First-principles data

Within DFT (r2SCAN), hexagonal Mg2KF5 in P-62m is found to have a density of 2.73 g/cm³, an energy above competing phases of 127 meV/atom and a cohesive energy of 4.63 eV/atom.

In experiments on LiH2AsO4 (Pna21), the volume is 11.31 Å³/atom (diffraction). Within DFT (PBEsol), orthorhombic LiH2AsO4 (lithium dihydrogen arsenate) in Fdd2 (compare: mixture) is found to have a volume in PBEsol of 10.68 Å³ per atom and a formation energy in PBEsol of -1.414 eV per atom.

rhombohedral IrTlNa2F6 in R3 was studied in r2SCANh, where its volume equals 14.6 Å³/atom.

Within DFT (r2SCAN), Zr5Sn3Si in P63/mcm is found to have a density of 7.28 g/cm³, an energy above competing phases of -49 meV/atom, a cohesive energy of 5.54 eV/atom and a states at Fermi level of 0.52 per eV per atom.

Li2ZnO2 in P42/nmc was studied in hybrid DFT (HSE06), where its calculated least direct gap equals 4.33 eV.

orthorhombic AlGa2Sb3 in Imm2 was studied in hybrid DFT (HSE06), where its calculated least direct gap equals 1.21 eV.

Within r2SCAN+rVV10, Mg3W4Se8Br6 in P312 is found to have a magnetic moment of 0.00 μB/atom.

Within DFT (r2SCAN), Cs2CaSnO4 in Pca21 is found to have a magnetic moment of 0.00 μB/atom.

rhombohedral Cu2RbSi in R-3m was studied in DFT (PBEsol), where its phonon-limited resistivity at 300 K along the best direction equals 12.98 μΩ cm, its ratio of the highest to the lowest resistivity by direction equals 48.67, its phonon-limited resistivity at 77 K by Ziman's formula equals 3.76 μΩ cm, its rise of the phonon-limited resistivity with temperature at 300 K equals 0.35 % per K, its Drude lifetime of the electrons at 300 K equals 9.7 fs and its plasma energy in PBEsol equals 5.11 eV.

Within a fit to the RPA's screening (on r2SCAN's bands), CaSnN2 in R-3m is found to have an inverse range of the screening of 1.43 Å⁻¹.

orthorhombic ZnLa3 in Cmcm was studied in DFT (r2SCAN), where its formation energy equals -0.16 eV/atom.

Within DFT (LDA), tetragonal Ir2BaP2 in I4/mmm is found to have a density of 10.19 g/cm³ and a states at Fermi level of 0.53 per eV per atom.

Within r2SCAN+rVV10, monoclinic PdNaCsP2 in C2/m is found to have a density of 3.49 g/cm³, an energy above competing phases of 67 meV/atom and a cohesive energy of 3.24 eV/atom.

Within DFT (r2SCAN), hexagonal Ti3N in P6322 is found to have a magnetic moment of 0.00 μB/atom.

BaCu3Te3 in P4/nmm was studied in DFT (r2SCAN), where its magnetic moment equals 0.00 μB/atom.

monoclinic TiTe3 (titanium tritelluride) in P21/m was studied in r2SCAN+rVV10, where its calculated band gap equals 0.00 eV.

orthorhombic CoCuLi2O4 in Imma (no spin) was studied in r2SCAN+U, where its volume equals 8.4 Å³/atom.

Within DFT (r2SCAN), monoclinic W2TaTe6 in Cm (wavelength: 633, thickness: 10) is found to have a yellowness b* of 3, a chroma C* of 5, a share of sunlight that a flat surface absorbs of 62 %, a transmittance of daylight through a film 10 nm thick of 28 %, a width of the hyperbolic range of photon energy of 0.27 eV and a contrast of the reflectance between polarisations at 633 nm of 5 points.

tetragonal FeBeK2F6 in I4/mmm was studied in r2SCAN+U, where its largest atomic moment equals 3.44 μB, its magnetisation equals 0.00 T and its lead of parallel spins over the best other order equals -1 meV per magnetic atom.

trigonal Y5CaP4 in P-3m1 was studied in a learned potential, which relaxed it where DFT didn't, where its volume, as a learned potential alone relaxes it equals 26.00 Å³ per atom, its formation energy, as a learned potential alone relaxes it equals -1.441 eV per atom and its energy above rivals, as a learned potential alone relaxes it equals 37 meV per atom.

hexagonal SrLi4P2 in P63/mmc was studied in DFT (r2SCAN), where its magnetic moment equals 0.00 μB/atom.

α-stannous oxide was studied in r2SCAN+rVV10, where its exfoliation energy equals 30.5 meV/Å².

Tl4BaV2O8 in Cmc21 was studied in DFT (r2SCAN), where its magnetic moment equals 0.00 μB/atom.

orthorhombic HfGaS4Cl in Pmmn was studied in r2SCAN+rVV10, where its formation energy equals -1.19 eV/atom.

CsPt2Se3 in R-3m was studied in hybrid DFT (HSE06), where its calculated band gap equals 1.76 eV.

Within r2SCAN+rVV10, trigonal Cu4LaPO in P-3m1 is found to have a magnetic moment of 0.00 μB/atom.

rhombohedral LaLuO3 (lanthanum lutetium oxide) in R3c (temperature: 300) was studied in Boltzmann equation in PET-MAD, on a structure that the potential relaxed and DFT didn't, where its mean lattice thermal conductivity at 300 K by the Boltzmann equation in a learned potential equals 6.62 W/(m K), its lattice thermal conductivity in its best direction at 300 K by the Boltzmann equation in a learned potential equals 7.02 W/(m K), its lattice thermal conductivity in its worst direction at 300 K by the Boltzmann equation in a learned potential equals 5.80 W/(m K), its ratio of the best direction's lattice thermal conductivity to the worst's at 300 K by the Boltzmann equation in a learned potential equals 1.21, its mean lattice thermal conductivity with one isotope of each element at 300 K by the Boltzmann equation in a learned potential equals 6.62 W/(m K) and its mean width of the phonons, as a share of their frequency, at 300 K by the Boltzmann equation in a learned potential equals 2.7 %.

Experimentally, Pr2O2Te (I4/mmm) has a band gap of 2.6 eV (powder, diffuse reflectance). tetragonal Pr2O2Te (praseodymium oxytelluride) in I4/mmm was studied in DFT (r2SCAN) (remark: 4f levels left out), where its calculated band gap equals 2.06 eV.

Within r2SCAN+rVV10, rhombohedral MgDy4O4Cl6 in R-3m is found to have a formation energy of -3.28 eV/atom.

Within DFT (r2SCAN), monoclinic Nb2ThCaO8 in C2 is found to have an electronic permittivity by r2SCAN of 4.45.

When GaPO4 (P3121) is measured, the formation enthalpy is -1413 kJ/mol (trigonal). Within DFT (r2SCAN), α-gallium orthophosphate in P3121 is found to have a formation energy of -2.31 eV/atom.

cubic InNi4PaH in F-43m was studied in DFT (r2SCAN), where its volume equals 12.9 Å³/atom.